DFT results

Q: What does DFT (r2SCAN) give for triclinic K2Ca4Si8O21 (space group P-1)?
A: The maximum directional lattice thermal conductivity at room temperature from the Boltzmann transport equation with r2SCAN is 1.93 W/(m·K).

Q: What does DFT (r2SCAN) give for Sc5Rh2In4 (space group Pbam)?
A: The computed band gap Eg is 0.00 eV.

Task: estimate the DFT (r2SCAN) result for cubic RhZn (210) (space group Pm-3m).
Answer: E_vac − EF 4.52 eV

Task: estimate the r²SCAN, from the optical spectrum result for D023-ZrGa3.
Answer: Drude plasma frequency 4.96 eV

Task: estimate the isotropic Eliashberg theory in r²SCAN result for tetragonal Tm2Ni2In (space group P4/mbm).
Answer: isotropic Eliashberg Tc 0.0 K

Task: estimate the DFT (r2SCAN) result for cubic Ti2NbPd (space group Fm-3m) (remark: the magnetic order is undecided).
Answer: net magnetic moment μ 0.04 Bohr magnetons per atom

Q: What does DFT (r2SCAN) give for tetragonal BaZrN2 (space group P4/nmm)?
A: The r2SCAN electronic dielectric constant is 6.79.

Q: What does DFT (r2SCAN) give for tetragonal Sc4CoZn3 (space group P4/mmm)?
A: The rigidity modulus is 53 GPa and the E is 132 GPa.

Task: estimate the DFT (r2SCAN) result for rhombohedral Ag6MoCl12 (0001) (space group R-3).
Answer: E_vac − EF 6.46 eV

Q: What does DFT (r2SCAN) give for cubic ThBi (211) (space group Pm-3m)?
A: The E_vac − EF is 3.64 eV.

Task: estimate the DFT (r2SCAN) result for the (001) surface of YZr4N5 (space group I4/m).
Answer: E_vac − EF 1.91 eV

Q: What does DFT (r2SCAN) give for Sr2ZnO3 (space group C2/c)?
A: The maximum directional lattice thermal conductivity at room temperature from the Boltzmann transport equation with r2SCAN is 2.20 W/(m·K).

Q: What does DFT (r2SCAN) give for monoclinic Li5YS4 (space group P2/m)?
A: The mass density is 2.40 g/cm³, the energy relative to the most stable decomposition products is 17 meV per atom and the cohesive energy is 4.12 eV/atom.

In experiments on LaScO3 (Pnma), the density is 5.786 g/cm³ (perovskite, from unit-cell volume).
Q: What does DFT (r2SCAN) give for orthorhombic LaScO3?
A: The mass density is 5.78 g/cm³, the energy relative to the most stable decomposition products is -62 meV per atom and the cohesive energy is 7.12 eV/atom.

Experimentally, GaP (F-43m) has a thermal conductivity of 110 W/(m K) (300 K) and a thermal conductivity of 75 W/(m K) (300 K).
Task: estimate the r²SCAN+rVV10 result for wurtzite GaP (space group P63mc).
Answer: lattice thermal conductivity along the a axis at room temperature from the Boltzmann transport equation with r2SCAN 115.27 W/(m·K), lattice thermal conductivity along the b axis at room temperature (BTE, r2SCAN) 115.27 W/(m·K), κL along c at room temperature (r2SCAN-BTE) 107.61 W/(m·K), phonon mean-free-path at a normalised accumulated thermal conductivity of 0.5 at room temperature (Peierls–Boltzmann equation, r²SCAN) 1068.8 nm, direction-averaged phonon thermal conductivity of the isotopically pure crystal at room temperature from the Boltzmann transport equation with r2SCAN 124.64 W/(m·K) and four-phonon (4ph) share of scattering among the phonons responsible for heat transport at room temperature from the Peierls–Boltzmann equation in r2SCAN 20.4 %

As measured, Mg2Si (Fm-3m) has a smallest direct gap of 2.17 eV.
Q: What does rev-vdW-DF2 give for antifluorite Mg2Si?
A: The computed lowest direct bandgap is 1.89 eV.

Task: estimate the hybrid DFT (HSE06) result for elpasolite Cs2LiTmCl6 (remark: 4f levels left out).
Answer: computed lowest direct bandgap 6.63 eV and computed fundamental gap including spin–orbit effects 6.53 eV

Q: What does r²SCAN+rVV10 give for the (001) surface of SrB2O4 (space group Pbcn)?
A: The γ_surf is 0.50 J/m².

Q: What does AMSET without the carriers' screening of phonons (r²SCAN's bands fitted to HSE06's, with spin-orbit coupling) give for Cu2ZnSnS4 (space group I-4) (temperature: 300, bands: hse06, carriers: electrons, doping: 19)?
A: The thermoelectric power from AMSET for 10¹⁹ electrons/cm³ at room temperature is -115 μV/K, the AMSET power factor at room temperature and optimal electron doping is 5.5 μW/(cm K²), the AMSET power factor at room temperature and optimal electron doping along the most favourable axis is 5.6 μW/(cm K²), the ratio of the maximum n-type power factor along the best axis to the worst-axis power factor at the same carrier concentration (AMSET, 300 K) is 1.1 and the zT_max (n-type, 300 K, assumed κ_lat) is 0.15.

Task: estimate the DFT (r2SCAN) result for pyrochlore Er2V2O7.
Answer: ⟨σ_abs⟩/V over the 400–700 nm band for a small sphere in H₂O 3.8 μm² per μm³

Q: What does DFT (r2SCAN) give for cubic Sc6In2N (111) (space group Fm-3m)?
A: The γ_surf is 1.17 J/m².

When Cu2MgSiS4 (Pmn21) is measured, the optical gap is 3.2 eV (at an unstated temperature, by diffuse reflectance).
Q: What does r²SCANh give for tetragonal Cu2MgSiS4 (space group I-42m)?
A: The computed band gap Eg is 2.88 eV.

Task: estimate the Boltzmann equation in r²SCAN, with O's mass set to 12 result for orthorhombic Zn2GaO2N (space group Cmc21) (temperature: 300, mass of: O, mass: 12.0).
Answer: coherence fraction κC/(κP + κC) at room temperature from r2SCAN BTE calculations with one element's mass modified 0.57 %, relative weight of four-phonon processes in the scattering of heat-conducting phonons at room temperature after changing the mass of one atomic species (r2SCAN Boltzmann transport) 7.5 %, κ-weighted median phonon MFP at room temperature with mass substitution on one element (Boltzmann transport, r2SCAN meta-GGA) 188.6 nm, r2SCAN phonon thermal conductivity in the a direction at room temperature from Boltzmann transport theory with one element's mass artificially altered 35.06 W/(m·K), κl,b (300 K, BTE, r2SCAN, mass substitution on one element) 39.19 W/(m·K) and lattice thermal conductivity along the c axis at room temperature (BTE, r2SCAN, one element's mass modified) 43.66 W/(m·K)

Task: estimate the DFT (r2SCAN) result for orthorhombic Ta3GaSi (space group Cmmm).
Answer: rigidity modulus 127 GPa and E 318 GPa

Task: estimate the r²SCAN+rVV10 result for zincblende ZnS (space group F-43m).
Answer: maximum directional lattice thermal conductivity at room temperature from the Boltzmann transport equation with r2SCAN 38.61 W/(m·K)

Q: What does r²SCAN+U give for CrTa2O6 (space group P21/c) (temperature: 300) (remark: without scattering by spins)?
A: The lattice thermal conductivity along the most conductive direction at room temperature (BTE, r2SCAN+U) is 4.40 W/(m·K), the average κL at room temperature without isotope scattering (r2SCAN+U, phonon BTE) is 3.97 W/(m·K), the a-axis lattice thermal conductivity κ_lat at room temperature (r2SCAN+U, phonon BTE) is 4.21 W/(m·K), the κ_lat,b (300 K, BTE, r²SCAN+U) is 4.25 W/(m·K) and the phonon thermal conductivity in the c direction at room temperature from the BTE with r2SCAN+U force constants is 3.41 W/(m·K).

Q: What does DFT (PBEsol) give for tetragonal V3B2 (space group P4/mbm)?
A: The electron-phonon resistivity at room temperature along the direction of highest conductivity is 6.62 μΩ-cm, the ratio of the largest to the smallest principal resistivity is 1.69, the ρph(77 K) from Ziman's resistivity formula is 0.32 μΩ-cm, the phonon-limited (1/ρ)(dρ/dT) at room temperature is 0.482 % per K, the Drude transport lifetime τtr at room temperature is 31.7 fs and the DFT-PBEsol intraband plasma frequency is 4.11 eV.

Q: What does DFT (r2SCAN) give for tetragonal TiTa4Nb4 (space group I4/mmm)?
A: The computed band gap Eg is 0.00 eV.

In the lab, Ti2CS (P63/mmc) shows a band gap of 0 eV (MAX phase, a metal, no gap).
Task: estimate the DFT (r2SCAN) result for Ti2CS MAX phase.
Answer: computed band gap Eg 0.00 eV

Q: What does G0W0 from r²SCAN give for CuAl2-type Ta2Ni (space group I4/mcm)?
A: The hot-electron lifetime at 2 eV (G0W0) is 5.3 fs, the G0W0 electron inelastic mean free path at 2 eV is 1.8 nm, the G0W0 electron inelastic mean free path at 5 eV is 0.5 nm, the inelastic lifetime τ of 2 eV holes in the G0W0 approximation is 5.4 fs and the inelastic mean free path (IMFP) of 2 eV holes from G₀W₀ is 1.2 nm.

Q: What does Boltzmann equation in r²SCAN, with Sb's mass set to 180.9 give for trigonal BaSb2O6 (space group P-31m) (temperature: 300, mass of: Sb, mass: 180.9)?
A: The coherence fraction κC/(κP + κC) at room temperature from r2SCAN BTE calculations with one element's mass modified is 1.86 %, the relative weight of four-phonon processes in the scattering of heat-conducting phonons at room temperature after changing the mass of one atomic species (r2SCAN Boltzmann transport) is 6.7 %, the κ-weighted median phonon MFP at room temperature with mass substitution on one element (Boltzmann transport, r2SCAN meta-GGA) is 31.8 nm, the r2SCAN phonon thermal conductivity in the a direction at room temperature from Boltzmann transport theory with one element's mass artificially altered is 9.48 W/(m·K), the κl,b (300 K, BTE, r2SCAN, mass substitution on one element) is 9.48 W/(m·K) and the lattice thermal conductivity along the c axis at room temperature (BTE, r2SCAN, one element's mass modified) is 3.94 W/(m·K).

Q: What does r²SCAN+rVV10 give for orthorhombic Y5Ge2Bi2 (space group Cmce)?
A: The net magnetic moment μ is 0.00 Bohr magnetons per atom.